Al4As3Sb in R3m / mBJ / CBM effective mass: 0.37 mₑ
orthorhombic nitrate of soda in Pmmn / hybrid DFT (HSE06) / average volume per atom: 12.4 Å^3/atom; vs measured: NaNO3 (R-3c): volume 12.69 Å³/atom (diffraction)
monoclinic NbSe3S8 in C2 / r2SCAN+D3(BJ) / average volume per atom: 22.1 Å^3/atom
cubic MgZrRhZn in F-43m / DFT (PBEsol) / bulk resistivity at room temperature: 36.5 micro-ohm cm
cubic CsCdCl3 in Pm-3m / BLYP / average volume per atom: 32.1 Å^3/atom; vs measured: volume 28.12 Å³/atom (diffraction)
TiAgCu4 in F-43m / vdW-DF (remark: without LO-TO splitting) / ω_max(Γ): 350 cm^-1
monoclinic dialuminum tritelluride in Cc, at 0.5 GPa / DFT (r2SCAN) / maximum first-shell bond length around aluminum: 2.679 Å / volume change: -1.753 %
orthorhombic Fe3CoNi in Cmcm / SOGGA / average volume per atom: 10.8 Å^3/atom
CoNiO3 in R-3 / DFT (PBEsol) / lowest Γ-point phonon frequency excluding acoustic modes (imaginary reported as negative): 226.1 cm^-1
PbMg2SeTe2 in Cm / HISS / calculated Eg: 2.09 eV
cubic BaSrAgBi in F-43m, at 2 GPa / LC-ωPBE+SOC / average volume per atom: 32.7 Å^3/atom
tetragonal ZrNi6Al in P4/mmm, -1.5% biaxial strain in the (110) plane / MACE-MPA-0 (machine-learned potential) / strain energy Es: 5.469 meV/atom / mean biaxial stress (tension positive): -4.776 GPa